DFT (PBEsol) predicts that MoW3 (Immm) (ε_biax = +2% in the (010) plane) has a V/N of 16.0 A^3/atom.
PET-OMat-S (machine-learned potential) gives NiIrCo2 (F222) a V/N of 11.9 A^3/atom.
MS0 predicts that Hf4CB3 (Pm-3m) has a V/N of 13.4 A^3/atom.
BEEF-vdW predicts that CaAg2O4 (I4_1/a) has a V/N of 13.5 A^3/atom.
r²SCAN+D4 predicts that AgZn2AlS3O (Cm) has a V/N of 17.8 A^3/atom.
optPBE-vdW gives CuHg2GaTe4 (I-42m) a V/N of 32.9 A^3/atom.
PET-OMat-S (machine-learned potential) gives Sc4InN5 (I4/m) a V/N of 11.8 A^3/atom.
PET-MAD-S 1.6 (machine-learned potential) gives Ra2YMoO6 (Fm-3m) (+0.75% biaxial strain in the (001) plane) a V/N of 15.5 A^3/atom.
r2SCAN meta-GGA gives cesium hexafluoroiodate(V) (R-3) (ε_biax = +2% in the (10-10) plane) a V/N of 19.6 A^3/atom.
r2SCAN meta-GGA predicts that Ni2CuSn (I4/mmm) has a V/N of 12.9 A^3/atom. In the lab, Ni2CuSn (Fm-3m) shows a volume of 13.05 Å³/atom (diffraction).
DFT (PBEsol) predicts that K6O2S (P-31m) (under an applied pressure of 3 GPa) has a V/N of 26.2 A^3/atom.
r²SCAN0 predicts that ZnCd2HgS3Se (Pm) has a V/N of 24.6 A^3/atom.
vdW-DF-cx predicts that PtZn2Cu4 (I4/mmm) has a V/N of 13.9 A^3/atom.
mBEEF gives CdHg4S2Se3 (Imm2) a V/N of 28.2 A^3/atom.
PET-MAD-S 1.6 (machine-learned potential) predicts that strontium dioxide (Cmcm) (remark: doubtful: it relaxed to a cell whose proportions differ from the given one's by over 8%) has a V/N of 17.1 A^3/atom. Experimentally, SrO2 (I4/mmm) has a volume of 13.76 Å³/atom (diffraction).
r2SCAN meta-GGA predicts that InGaBP3 (P3m1) (-1% biaxial strain in the (0001) plane) has a V/N of 18.7 A^3/atom.